DFT results

trigonal CV2(10-10) slab [P-3m1, #164], 12.4 Å film by DFT-PBEsol -> calculated band gap 0.00 eV; vs lab value: bulk VC0.5 (alloy, orthorhombic, Pbcn): band gap = 0 eV (a metal, no gap)
tetragonal ordered ZnS0.8Te0.2(100) slab [I-4m2, #119], 3.9 Å film by DFT (LDA) -> calculated band gap 1.67 eV
monoclinic ordered Sn0.5Ge0.25Si0.25(010) slab [Cm, #8], 8.2 Å film by r2SCAN+rVV10 -> calculated band gap 0.00 eV
InGaSe2 [R3m], sheet, 1 layer by DFT (LDA) -> calculated band gap 1.42 eV
monoclinic Mg-Al-Cd compound Mg3Al2Cd2 [Cm, #8] by optB86b-vdW -> calculated band gap 0.00 eV
trigonal NbSiC2 [P3m1, #156] by DFT-r2SCAN -> calculated band gap 0.00 eV
B1 ZrN(001) slab, 11.4 Å film by PW91 -> calculated band gap 0.00 eV; vs lab value: bulk ZrN (NaCl type, Fm-3m): band gap = 0 eV (a metal, no gap)
orthorhombic Cu-Mn-Sn compound Cu2MnSn(001) slab [Cmcm, #63], 8.6 Å film by WC -> calculated band gap 0.00 eV
hexagonal diamond Si(11-20) slab [P6_3/mmc, #194], 11.5 Å film, hydrogen-capped by PBE0@PBE -> calculated band gap 2.40 eV; vs lab value: bulk Si (4-layer polytype, P63/mmc): band gap = 1.2 eV (optical transmission)
GeSnSTe [Amm2], sheet, 3 layers by r2SCAN+rVV10 -> calculated band gap 0.00 eV
triclinic Zr3WO8 (zirconium tungsten oxide) [P1, #1] by DFT-PBE -> calculated band gap 0.00 eV
monoclinic Te5Se(100) slab [P2, #3], 11.6 Å film by DFT-PBE -> calculated band gap 0.36 eV
tetragonal ordered Zn0.5Cd0.5O [P-4m2, #115] by DFT-r2SCAN -> calculated band gap 0.34 eV
beta-GaS, free-standing 2D crystal, 2 layers by DFT-PBE -> calculated band gap 2.08 eV; vs lab value: GaS (hexagonal layered, P63/mmc): optical gap = 3.02 eV (few layers, film, 2 layers, UV-visible absorption spectroscopy)
NaAu2CdGe2 [Imm2], (100) surface, 6.4 Å film by DFT-PBE -> calculated band gap 0.00 eV
NaNO2 [Imm2] by DFT-r2SCAN -> calculated band gap 2.78 eV; vs lab value: optical gap = 3.22 eV (77 K, optical absorption onset)
beta-WSi2 by DFT-HSE06 -> calculated band gap 0.43 eV; vs lab value: WSi2 (hexagonal, P6222): band gap = 0.4 eV (film, thermal gap from intrinsic region above 800 K, metastable phase, sheet resistivity vs temperature)
CsKBr2 [R-3m], (11-20) surface, 7.5 Å film by DFT-HSE06 -> calculated band gap 4.53 eV
TaSi2, (0001) film, about 9 Å thick by revPBE -> calculated band gap 0.00 eV
orthorhombic In2GaP3 (indium gallium phosphide) [Imm2, #44] by HSE06@PBE -> calculated band gap 1.67 eV
SiTe2 [P-3m1], sheet, 1 layer by DFT (LDA) -> calculated band gap 0.00 eV
wurtzite AlN(10-10) slab [P6_3mc, #186], 13.5 Å film by revTPSS -> calculated band gap 2.87 eV; vs lab value: bulk AlN (2H, P63mc): band gap = 6.2 eV (direct)
trigonal Ba5Ta2Nb2O15 (barium tantalum niobium oxide) [P-3m1, #164] by DFT-PBE -> calculated band gap 3.22 eV
rhombohedral Li2Sr6SbAsO12 [R-3, #148] by DFT-HSE06 -> calculated band gap 4.87 eV
orthorhombic Ti-Ta compound TiTa(010) slab [Cmmm, #65], 18.6 Å film by DFT-PBEsol -> calculated band gap 0.00 eV
Bi5SbTe9 [Cm] by DFT (LDA) (remark: doubtful: the gap is so narrow that the bands may be crossed or inverted) -> calculated band gap 0.11 eV
orthorhombic ordered Sn0.5Ge0.5O2(010) slab [Cmmm, #65], 13.1 Å film by DFT-PBEsol -> calculated band gap 0.97 eV
WS2, sheet by GFN1-xTB (tight binding) -> calculated band gap 2.16 eV
trigonal Ga3PAsSb(11-20) slab [P3m1, #156], 8.1 Å film by DFT-PBE -> calculated band gap 0.87 eV
orthorhombic ordered Cd0.8Hg0.2Te(100) slab [Imm2, #44], 9.2 Å film by DFT-PBE -> calculated band gap 1.27 eV; vs lab value: bulk Cd0.8Hg0.2Te (alloy, F-43m): band gap = 1.05 eV (300 K, optical transmission)
epsilon-InSe, free-standing 2D crystal, 2 layers by HSEsol -> calculated band gap 1.72 eV; vs lab value: InSe (P-6m2): optical gap = 1.9 eV (film, 2 layers, 300 K, photoluminescence)
W3MoSi8 [Cmmm] by DFT (LDA) -> calculated band gap 0.00 eV